Computed values

We ran r²SCAN+D3(BJ) on BrI2 (C2, monoclinic) (uniaxially strained by +0.5% along [100]) and found that its cell volume per atom is 40.6 Å³ per atom.

When CsN2Sb (Fd-3m, cubic) is calculated with r2SCAN meta-GGA (remark: doubtful: two programs disagree under PBEsol), the cell volume per atom is 22.0 Å³ per atom.

When ScPdNS (P4/mmm) is calculated with DFT-LDA, the cell volume per atom is 13.4 Å³ per atom.

When anti-rutile dititanium nitride (+2.4% biaxial strain parallel to (100)) is calculated with GFN1-xTB (tight binding), the cell volume per atom is 12.3 Å³ per atom. When unstrained Ti2N (P42/mnm) is measured, the volume is 12.37 Å³/atom (diffraction).

We ran HSE06 hybrid DFT on FeGa3Rh2 (P4/mmm, tetragonal) and found that its cell volume per atom is 12.8 Å³ per atom.

When AgAuN2O6 (P2) is calculated with DFT (PBEsol), the cell volume per atom is 13.2 Å³ per atom.

We ran HSEsol+SOC on HfMo5 (Cmmm, orthorhombic) and found that its cell volume per atom is 15.8 Å³ per atom.

We ran HSE06 hybrid DFT on Al2La4O (I4/mmm, tetragonal) and found that its cell volume per atom is 28.8 Å³ per atom.

When CBr4 (C2/c) is calculated with r²SCAN+rVV10+SOC, the cell volume per atom is 28.9 Å³ per atom.

When Ag2B (Immm, orthorhombic) (under 4 GPa) is calculated with DFT (PBEsol), the cell volume per atom is 13.8 Å³ per atom.

When BiCl6K (R-3m, rhombohedral) is calculated with BEEF-vdW, the cell volume per atom is 35.8 Å³ per atom.

We ran r2SCAN meta-GGA on CsCaP (P4/nmm) and found that its cell volume per atom is 35.0 Å³ per atom.